DFT results

L12-ordered CoPt3, +2% biaxial strain in the (110) plane, other dimensions held
functional: PBEsol+SOC
net spin moment: 0.70 μB/atom
expt.: unstrained Co0.25Pt0.75 (Pm-3m): saturation moment per atom 0.61 μB

Sr2NiO2Br2 in I4/mmm, spins alternating (001) planes
functional: r2SCAN+D3(BJ)
net spin moment: 0.00 μB/atom

C8H5NiS5 in P2_1, no. 4, at 6 GPa
functional: rVV10
net spin moment: 0.05 μB/atom

ScFe4Ga in F-43m, spins tetrahedral
functional: r2SCAN
net spin moment: 0.00 μB/atom

Fe1 Pt2 Ta1 in I4/mmm, no. 139, spins 120° spiral
functional: LDA
net spin moment: 0.00 μB/atom

Fe2 Mg1 O9 Sr3 in P-3m1, no. 164, -3% biaxial strain in the (0001) plane
functional: LAK
net spin moment: 0.00 μB/atom

O2 Pb1 V1 in R-3m, no. 166, spins up-up-down-down
functional: PBEsol
net spin moment: 0.00 μB/atom

Cu4 Sc3 in I4/mmm, no. 139, -1.6% biaxial strain in the (001) plane
functional: PBEsol
net spin moment: 0.08 μB/atom

Hf2 S8 Ta1 V1 in P3m1, no. 156, on the lattice of Hf2TaZrS8
functional: r2SCAN
remark: doubtful
net spin moment: 0.05 μB/atom

Co1 Pd2 in Immm, no. 71
functional: WC
net spin moment: 0.88 μB/atom

Co3 Cu1 Ni2 in C2/m, no. 12
functional: PBEsol
net spin moment: 0.98 μB/atom

B1 Co2 in P6_3/mmc, no. 194
functional: PBEsol
net spin moment: 0.46 μB/atom
expt.: B1 Co2 (Al2Cu type, I4/mcm): saturation moment per atom 0.507 μB (bulk magnetic measurements)

Ag1 Mo1 Pd2 in P4/mmm, no. 123, at 16 GPa
functional: HSE06
net spin moment: 0.80 μB/atom

Ge1 Mn3 in P6_3/mmc, no. 194, at 4 GPa
functional: PBEsol
net spin moment: 1.07 μB/atom
expt.: Ge1 Mn3 (D0_22, I4/mmm) at ambient pressure: saturation moment per atom 0.23 μB (298 K, composition Mn3.4Ge)

Se8 Sn1 Ta2 V1 in P3m1, no. 156
functional: optB86b-vdW+SOC
net spin moment: 0.09 μB/atom

Ba1 Mn1 P2 V1 in I-4m2, no. 119
functional: MGGAC
remark: doubtful
net spin moment: 0.39 μB/atom

NbMoTi2O8 in C222
functional: LAK
net spin moment: 0.25 μB/atom

Al1 Bi1 Fe2 O6 in P4/mmm, no. 123
functional: HSEsol
net spin moment: 0.87 μB/atom

CrZn in Pm-3m
functional: PBEsol+SOC
net spin moment: 0.00 μB/atom

Pd2Fe3Co2 in Cm, on the lattice of Mn2Fe3Co2
functional: r2SCAN
net spin moment: 1.88 μB/atom

CaAu3Ni2 in P6/mmm
functional: r2SCAN+rVV10
net spin moment: 0.09 μB/atom

FeCo5Li2 in I4/mmm
functional: PBEsol
net spin moment: 1.25 μB/atom

LuCr2AlO6 in R3, on the lattice of ScCr2AlO6
functional: PBEsol+U
net spin moment: 0.60 μB/atom

Co3 Ga2 Mn1 in P-3m1, no. 164, at 6 GPa
functional: TPSS
net spin moment: 0.75 μB/atom

V2Sn3S6Se4 in P3m1, +2% uniaxial strain along [11-20]
functional: rev-vdW-DF2
net spin moment: 0.14 μB/atom

F6 Ir1 Li1 in R-3m, no. 166
functional: r2SCAN
net spin moment: 0.25 μB/atom

Cr3 Mn2 Mo2 Ru1 in Pmmm, no. 47, at 6 GPa
functional: PBEsol
remark: doubtful
net spin moment: 0.32 μB/atom

Ga4 Mn5 Zn1 in P4/mmm, no. 123, +2.4% biaxial strain in the (001) plane, other dimensions held
functional: PBEsol
net spin moment: 1.27 μB/atom

Ba3FeTa2O9 in P-3m1
functional: optB88-vdW
net spin moment: 0.27 μB/atom

Co3RuAl2 in Cm
functional: PBEsol
net spin moment: 0.22 μB/atom

Fe1 In5 Ru4 in P4/mmm, no. 123, at 10 GPa
functional: PBEsol+SOC
net spin moment: 0.20 μB/atom

As1 In1 Mn1 Se1 in R3m, no. 160
functional: PBEsol
remark: not the ground state
net spin moment: 1.25 μB/atom